Calculated properties

At the vdW-DF2 level, GeSb2Te4 in R3m shows a calculated lowest direct bandgap of 0.235 eV.

According to PBEsol+D3(BJ), trigonal Zn6P3Br2Cl in P31m has a mixing energy relative to Zn2PBr and Zn2PCl in the P3m1 structure of 0.215 meV/atom.

In experiments on bulk TiO2 (brookite, Pbca), the band gap is 3.2 eV (approximate). At the PBE+U level, brookite TiO2 (010) (4.6 Å film) shows a calculated band gap of 3.78 eV.

According to DFT-PBE, GaAl5As5P in Pmm2 has a harmonic average of the effective mass of holes over crystal directions of 0.346 m₀, an isotropic shear modulus μ (Hill approximation) of 41.24 GPa, a Young's modulus E in the Hill approximation of 103.1 GPa, a highest zone-center phonon frequency of the computed cell of 409.3 cm^-1, a mixing energy relative to GaAl5As6 and GaAl5P6 in the Pmm2 structure of 1.888 meV/atom and a ν_H of 0.250.

At the PBE+D3(BJ) level, monoclinic ZrSnTe4 in P2/m shows a DOS near E_F (about ±0.4 eV) of 0.538 states/eV per atom.

According to WC, tetragonal Ba2FeNbO6 in P4/mmm (remark: not the ground state) has a DOS near E_F (about ±0.4 eV) of 0.227 states/eV per atom, a spin polarisation of the electronic states near the Fermi level of -36.72 % and a largest on-site spin moment of 3.298 μB.

According to DFT (LDA), Hf substituting for Nb in Ta3Nb2C5 in R-3m (25% Hf) has a DOS near E_F (about ±0.4 eV) of 0.307 states/eV per atom.

According to PET-OMat-S (machine-learned potential), Mg3HgGe2Se8 in C2 has an isotropic shear modulus μ (Hill approximation) of 15.14 GPa, a Young's modulus E in the Hill approximation of 38.57 GPa, a highest zone-center phonon frequency of the computed cell of 290.2 cm^-1, a mixing energy relative to Hg2GeSe4 and Mg2GeSe4 in the I-4 structure of -0.211 meV/atom, a ν_H of 0.274 and a longitudinal acoustic velocity (polycrystalline average) of 3.263 km s⁻¹.

At the DFT-PBEsol level, the (10-10) surface of wurtzite AlN in P63mc (16.2 Å film) shows a surface formation energy of 2.32 J m⁻².

According to DFT (LDA), trigonal TiSn2S4Se2 in P-3m1 has a calculated E_LUMO − E_HOMO of 0.124 eV.

At the DFT-PBE level, tetragonal Ga2AlP3 in I-4m2 (remark: doubtful: it includes the strain energy of another functional's geometry) shows a formation energy of -0.49 eV/atom.

In experiments on Ga0.5Al1.5O3 (alloy, R-3c), the band gap is 7.88 eV (film, XPS energy-loss onset). At the DFT-PBEsol level, the V(O)× defect (site 2 of 2) in rhombohedral ordered Ga0.5Al1.5O3 in R3 (40-atom cell) shows a calculated largest energy gap near the Fermi level of 2.958 eV and a calculated E_LUMO − E_HOMO of 2.958 eV.